rev-vdW-DF2 run on h-GaTe, at p = 8 GPa finished: volume per atom = 25.6 Å³ per atom [expt.: GaTe (C2/m) at ambient pressure: volume = 29.94 Å³/atom (diffraction)]
PET-OMat-S (machine-learned potential) run on triclinic Pt₂Ni₄Fe₆Mn₃ (No. 2) finished: volume per atom = 11.7 Å³ per atom
hybrid DFT (HSE06) run on orthorhombic SnGeSi₈ (No. 44), +1% uniaxial deformation along [001] finished: volume per atom = 21.7 Å³ per atom
PET-MAD-S 1.6 (machine-learned potential) run on orthorhombic PbTlI₃ (No. 63), under biaxial strain of +2.4% in the (001) plane finished: volume per atom = 43.4 Å³ per atom [expt.: unstrained PbTlI3 (Cmcm): volume = 40.81 Å³/atom (diffraction)]
PET-OMAD-S (machine-learned potential) run on trigonal Cd₂SeTe (No. 156), under biaxial strain of +2% in the (11-20) plane finished: volume per atom = 31.7 Å³ per atom
DFT-PBEsol run on orthorhombic ZnCdCaSe₃ (No. 44) finished: volume per atom = 28.0 Å³ per atom
GFN1-xTB (tight binding) run on Al4As3Sb (R3m) finished: volume per atom = 22.6 Å³ per atom
PET-MAD-S 1.6 (machine-learned potential) run on CsCl-type LaSb (Pm-3m) finished: volume per atom = 31.8 Å³ per atom [expt.: LaSb (Fm-3m): volume = 34.17 Å³/atom (diffraction)]
HISS run on hexagonal PbHgLa (No. 186) finished: volume per atom = 28.9 Å³ per atom
PET-OMAD-S (machine-learned potential) run on monoclinic Al₄Ga₂N₃P₃ (No. 8), under biaxial strain of +2% in the (100) plane finished: volume per atom = 15.4 Å³ per atom
PET-OMat-S (machine-learned potential) run on cubic AgPd₂Mg (No. 225) finished: volume per atom = 16.3 Å³ per atom
DFT-PBEsol run on β-CuCNS (R3m), -1% biaxial strain in the (10-10) plane finished: volume per atom = 16.4 Å³ per atom [expt.: unstrained CuCNS (Pbca): volume = 16.53 Å³/atom (diffraction)]
DFT (r2SCAN) run on orthorhombic Al₄Ir₃Co₂ (No. 47), all spins aligned parallel (remark: doubtful) finished: volume per atom = 16.6 Å³ per atom
PET-OMat-S (machine-learned potential) run on Gd3RuO7 (Cmcm), -1.5% biaxial strain in the (010) plane finished: volume per atom = 13.2 Å³ per atom [expt.: unstrained Gd3RuO7 (Cmcm): volume = 13.11 Å³/atom (diffraction)]
DFT-PBEsol run on orthorhombic MnNa₂F₄ (No. 69) finished: volume per atom = 14.5 Å³ per atom
PET-OMAD-S (machine-learned potential) run on V4RhPt (F-43m) finished: volume per atom = 13.0 Å³ per atom
DFT-PBEsol run on GaAlN2 (P3m1), P3m1 order with 50% unlike pairs finished: volume per atom = 10.9 Å³ per atom
EAM (force field) run on monoclinic Ni₃Pt₅Fe₂ (No. 12), -2% uniaxial deformation along [010] finished: volume per atom = 12.7 Å³ per atom
rev-vdW-DF2 run on rhombohedral Sn₂PSe₂ (No. 166), -1.6% uniaxial deformation along [11-20] finished: volume per atom = 24.4 Å³ per atom
DFT (r2SCAN) run on cubic Mn₄WHf (No. 216), +4.5% uniaxial deformation along [111] finished: volume per atom = 13.1 Å³ per atom
hybrid DFT (HSE06) run on NaLiZnO2 (P3m1) finished: volume per atom = 10.9 Å³ per atom
SevenNet-0 (machine-learned potential) run on tetragonal Ag₅ZrMg₄ (No. 123) finished: volume per atom = 19.0 Å³ per atom
DFT (r2SCAN) run on rhombohedral Ba₂TlKBr₆ (No. 146) finished: volume per atom = 42.8 Å³ per atom
PET-OMat-S (machine-learned potential) run on trigonal NiPt₂Ti₃Si₃ (No. 156), +2% uniaxial deformation along [11-20] finished: volume per atom = 16.4 Å³ per atom
DFT (r2SCAN) run on tetragonal Mo₅NbTa₄ (No. 123) finished: volume per atom = 16.7 Å³ per atom
DFT (LDA) run on tetradymite-type Bi2Te2Se (R-3m), -0.75% uniaxial strain along [1-100] finished: volume per atom = 31.1 Å³ per atom
DFT-PBEsol run on cubic Rh₁₂V₃Ti (No. 229) finished: volume per atom = 13.5 Å³ per atom
DFT (r2SCAN) run on LiNbO3-type ZnSnO3 (R3c), +1.2% uniaxial strain along [1-100] finished: volume per atom = 11.3 Å³ per atom
DFT-PBEsol run on BaAgBiS3 (P21/m) finished: volume per atom = 25.3 Å³ per atom
DFT-PBEsol run on trigonal VCuLiF₆ (No. 149) finished: volume per atom = 10.5 Å³ per atom
PET-OMAD-S+D3(BJ) (machine-learned potential) run on monoclinic C₆H₁₀S₂ (No. 14), under biaxial strain of -1.5% in the (001) plane finished: volume per atom = 9.5 Å³ per atom
DFT (r2SCAN) run on hexagonal ZnTe (No. 181), under biaxial strain of -1.2% in the (11-20) plane finished: volume per atom = 25.5 Å³ per atom [expt.: unstrained ZnTe (F-43m): volume = 28.22 Å³/atom (diffraction)]